First-principles data

At the revTPSS level, rhombohedral indium scandium zinc oxide (InScZnO$_{4}$) (R3m, #160) (+2% equibiaxial strain in (0001), other strain components zero) shows a calculated band gap of 1.70 eV. At the hybrid DFT (HSE06) level, tetragonal CrMoS$_{4}$Cl (P4/nmm, #129) shows a maximum spin magnetic moment on a single atom of 2.855 μB. At the MACE-MPA-0 (machine-learned potential) level, orthorhombic intermetallic Ca$_{2}$Cu$_{2}$Zn (Immm, #71) shows a formation energy per atom of -0.20 eV atom⁻¹. According to SevenNet-0 (machine-learned potential), tetragonal intermetallic Ca$_{2}$Nb$_{2}$Ni$_{11}$Pd (I4/mmm, #139) has a K$_{0}$ of 121 GPa. According to DFT (r2SCAN), ZrTa3 (Fm-3m) has a cell volume per atom of 19.0 Å³/atom. At the DFT (r2SCAN) level, Cr4TiC5 (R-3m) shows an electronic density of states near the Fermi level (within about 0.2 eV) of 0.311 states/eV per atom, a spin polarisation near the Fermi level of 54.86 % and a maximum spin magnetic moment on a single atom of 2.004 μB. At the PET-OMAD-S (machine-learned potential) level, cubic intermetallic Ir$_{7}$Sn (Fm$\bar{3}$m, #225) shows a cell volume per atom of 14.6 Å³/atom. According to WC, HfZrIrCo (F-43m) (remark: not the ground state) has a calculated band gap of 0.00 eV. At the vdW-DF3-opt2 level, rhombohedral intermetallic Ti$_{2}$VMo$_{2}$ (R$\bar{3}$m, #166) (remark: doubtful: it includes the strain energy of another functional's geometry) shows a formation energy per atom of -0.08 eV atom⁻¹. At the DFT-PBEsol level, MgCu2WN4 (I-42m) shows a cell volume per atom of 11.8 Å³/atom. At the hybrid DFT (HSE06) level, monoclinic Cs$_{2}$PdIClBr$_{2}$ (Pm, #6) shows a calculated band gap of 2.58 eV. At the hybrid DFT (HSE06) level, rhombohedral intermetallic W$_{4}$Mo$_{3}$ (R$\bar{3}$m, #166) (+2.4% equibiaxial strain in (0001), other strain components zero) shows a calculated band gap of 0.00 eV. At the vdW-DF-cx level, tetragonal intermetallic MnIr$_{2}$Al$_{3}$ (P4/mmm, #123) (-2.4% biaxial strain parallel to (110)) shows an electronic density of states near the Fermi level (within about 0.2 eV) of 0.433 states/eV per atom, a spin polarisation near the Fermi level of -70.18 % and a maximum spin magnetic moment on a single atom of 1.502 μB. According to rVV10, rhombohedral phosphorus (P) (R$\bar{3}$m, #166) has a cell volume per atom of 25.6 Å³/atom. Measurements on P (Cmce) find a volume of 19.03 Å³/atom (293 K, diffraction). According to DFT (r2SCAN), L21 Ni$_{2}$MnGa has a cell volume per atom of 12.0 Å³/atom. At the hybrid DFT (HSE06) level, rhombohedral zirconium tungsten titanium carbide (Zr$_{2}$WTi$_{2}$C$_{5}$) (R$\bar{3}$m, #166) (P = 12 GPa) shows a calculated band gap of 0.00 eV. At the DFT-PBEsol level, tetragonal sodium copper vanadium sulfide (NaCu$_{2}$VS$_{4}$) (P$\bar{4}$2m, #111) (-1.2% [110] uniaxial strain) shows a cell volume per atom of 24.0 Å³/atom. According to DFT-PBEsol, monoclinic Ti$_{6}$SiGe$_{5}$ (C2, #5) has a cell volume per atom of 15.4 Å³/atom. At the hybrid DFT (HSE06) level, PtNi2Ge4 (R-3m) (+1.2% biaxial strain in the (0001) plane) shows an electronic density of states near the Fermi level (within about 0.2 eV) of 0.258 states/eV per atom, an E$_{strain}$ of 3.881 meV atom⁻¹ and an average of the two in-plane principal stresses (tension taken as positive) of 3.329 GPa. According to N12, hexagonal yttrium cobalt aluminum silicide (Y$_{3}$CoAl$_{3}$Si$_{2}$) (P$\bar{6}$2m, #189) (+1.5% [0001]/[1$\bar{1}$00] shear strain) has an electronic density of states near the Fermi level (within about 0.2 eV) of 0.284 states/eV per atom, an E$_{strain}$ of 1.536 meV atom⁻¹ and a shear component of the stress tensor of 1.818 GPa. At the DFT (r2SCAN) level, rutile TaO2 (P42/mnm) shows a cell volume per atom of 11.8 Å³/atom. Measurements on TaO2 (I41/a) find a volume of 11.31 Å³/atom (diffraction). According to hybrid DFT (HSE06), AgScSe4Ti (Imma) (remark: doubtful: it includes the strain energy of another functional's geometry) has a formation energy per atom of -1.27 eV atom⁻¹. According to rVV10, triclinic C$_{11}$H$_{13}$ClN$_{2}$O (P$\bar{1}$, #2) (+1.5% [100] uniaxial strain) (remark: doubtful) has an electron band mass of 5.34 m₀. At the DFT-PBEsol level, 2H-YCuO2 (P63/mmc) (-4.5% biaxial strain in the (0001) plane, other dimensions held) shows an electron band mass of 0.75 m₀.